Computed values

Cs6OCl4 in R-3c, +2% uniaxial strain along [0001], other dimensions held | PBEsol | energy relative to the unstrained cell: 1.215 meV/atom | uniaxial stress, positive in tension: 0.508 GPa
strontium monoxide (SrO) in P4/nmm | rev-vdW-DF2 | volume: 16.7 Å³ per atom [measured: SrO (Fm-3m): volume = 17.19 Å³/atom (298 K, diffraction)]
intermetallic ZnPb3 in Fm-3m | PBEsol | volume: 26.8 Å³ per atom
YFeSi (yttrium iron silicide) in P4/nmm | RPBE | energy of formation: -0.57 eV per atom
ordered Zr0.75Ti0.25O2 in C222, -1.5% biaxial strain in the (100) plane | MACE-MPA-0 (machine-learned potential) | volume: 14.0 Å³ per atom
InAlO3 (indium aluminum oxide) in R32, -1.5% uniaxial strain along [1-100] | SevenNet-0 (machine-learned potential) | volume: 10.9 Å³ per atom
L10 PdZn in P4/mmm, +2% uniaxial strain along [100] | r²SCAN | density of states within about 0.2 eV of the Fermi level: 0.249 states/eV per atom | mean Fermi velocity: 9.750 10⁵ m/s | energy relative to the unstrained cell: 2.302 meV/atom | uniaxial stress, positive in tension: 2.390 GPa
Lu2ScNi2 in P4/mbm | PBE | volume: 19.6 Å³ per atom